Simulation summary

According to DFT (PBE), Li$_{2}$AuPtCd$_{4}$ (space group #160) has a near-Fermi-level density of states (DOS, window half-width ≈ 0.2 eV) of 0.286 states/eV per atom. According to r2SCAN+D4, AuMg$_{3}$ (space group #194) (remark: doubtful: it includes the strain energy of another functional's geometry) has a ΔE$_{f}$ of -0.37 eV/atom. At the DFT (PBE) level, Mg$_{3}$Al$_{2}$N$_{4}$ (space group #15) (remark: doubtful) shows a direction-averaged hole mass m$_{h}$ (harmonic mean) of 0.740 mₑ. At the AM05 level, Li2HgBi (space group F-43m) shows a near-Fermi-level density of states (DOS, window half-width ≈ 0.2 eV) of 0.552 states/eV per atom and a Fermi velocity averaged over the Fermi surface of 5.584 10⁵ m/s. According to DFT (LDA), CdO (space group #216) (ε$_{biax}$ = +1.5% in the (001) plane, all other strains zero) (remark: without LO-TO splitting) has a highest phonon wavenumber at q = 0 (without LO–TO splitting) of 336 1/cm. Experiment gives unstrained CdO (rocksalt, Fm-3m) a highest zone-centre phonon of 262 cm⁻¹ (infrared measurements). According to DFT (LDA), VMoS$_{4}$ (space group #187) (lattice fixed to that of TaMoS$_{4}$) has a near-Fermi-level density of states (DOS, window half-width ≈ 0.2 eV) of 0.460 states/eV per atom, a spin polarization P close to the Fermi level of -27.68 % and a highest spin moment of any atom of 0.486 μ_B. At the DFT (PBEsol) level, ideal beta-cristobalite GeO$_{2}$ (space group #227) shows an average electron effective mass of 0.33 mₑ. At the DFT (PBE) level, CsTlPb$_{2}$F$_{6}$ (space group #146) (biaxially strained by +1% in the (0001) plane) shows a strain energy E$_{s}$ of 0.436 meV/atom and an average in-plane stress (σ$_{xx}$ + σ$_{yy}$)/2 (tensile > 0) of 0.442 GPa. At the r2SCAN0 level, LuScTa$_{2}$O$_{8}$ (space group #3) shows a theoretical direct band gap of 6.934 eV. At the DFT (PBEsol) level, Na$_{2}$Zn$_{2}$O$_{3}$ (space group #14) (biaxially strained by -3.6% in the (100) plane) shows a theoretical E$_{gap}$ of 1.16 eV. According to WC, HfZr$_{2}$TiSi$_{8}$ (space group #38) has a near-Fermi-level density of states (DOS, window half-width ≈ 0.4 eV) of 0.286 states/eV per atom. At the r2SCAN+rVV10 level, Ta5Nb (space group P2/m) (+1.5% biaxial strain in the (001) plane) shows a theoretical E$_{gap}$ of 0.00 eV. At the DFT (r2SCAN) level, Ag$_{2}$BiO$_{3}$ (space group #7) (shear strain of +1.12% between the [100] and [010] directions) shows an average nearest-neighbor distance of 2.149 Å, a distance from oxygen to the closest atom in its first coordination shell of 2.091 Å and a largest O–ligand distance in the first coordination shell of 2.344 Å. At the DFT (PBE) level, MnRuAs (space group #189) shows a near-Fermi-level density of states (DOS, window half-width ≈ 0.2 eV) of 0.470 states/eV per atom, a spin polarization P close to the Fermi level of -36.18 % and a highest spin moment of any atom of 3.596 μ_B. According to HSE06@PBE, Ge$_{2}$SiN$_{4}$ (space group #122) (biaxially strained by +1% in the (001) plane) has a theoretical E$_{gap}$ of 3.92 eV. According to PBE+D3, BiSb$_{3}$Se$_{4}$Te$_{2}$ (space group #6) (ε$_{biax}$ = +3% in the (001) plane, all other strains zero) (remark: doubtful) has a direction-averaged hole mass m$_{h}$ (harmonic mean) of 0.239 mₑ. At the DFT (PBEsol) level, Pb2ZrSnO6 (space group Amm2) shows a ρ$_{calc}$ of 8.503 g/cm3 and an average nearest-neighbor distance of 2.137 Å. At the DFT (PBE) level, LaYGa$_{2}$O$_{6}$ (space group #123) shows an atomic volume of 11.6 Å3/atom. At the DFT (r2SCAN) level, IrNi$_{3}$GeSi$_{3}$ (space group #6) (remark: doubtful: it includes the strain energy of another functional's geometry) shows a ΔE$_{f}$ of -0.48 eV/atom. According to PBEsol+U, Cd2TiGeO6 (space group R3) (on the lattice of Mg2TiGeO6) has a theoretical E$_{gap}$ of 2.97 eV. At the DFT (PBEsol) level, Ga$_{3}$AlO$_{6}$ (space group #8) (ε_[001] = +1%, uniaxial) shows a lattice constant a of 12.08 Å, a b-axis lattice constant of 3.007 Å, a c of 5.832 Å, a ρ$_{calc}$ of 5.372 g/cm3, an average nearest-neighbor distance of 1.859 Å and a distance from gallium to the closest atom in its first coordination shell of 1.838 Å. At the MACE-MPA-0 (machine-learned potential) level, YbScSi2 (space group Amm2) shows a bulk modulus of 73 GPa. At the DFT (PBEsol) level, KLaZrTiO$_{6}$ (space group #82) (ε$_{biax}$ = +3% in the (001) plane, all other strains zero) shows a strain energy E$_{s}$ of 25.01 meV/atom and an average in-plane stress (σ$_{xx}$ + σ$_{yy}$)/2 (tensile > 0) of 10.17 GPa. At the DFT (PBEsol) level, LaLi2In (space group Fm-3m) shows a near-Fermi-level density of states (DOS, window half-width ≈ 0.2 eV) of 0.275 states/eV per atom and a Fermi velocity averaged over the Fermi surface of 3.733 10⁵ m/s.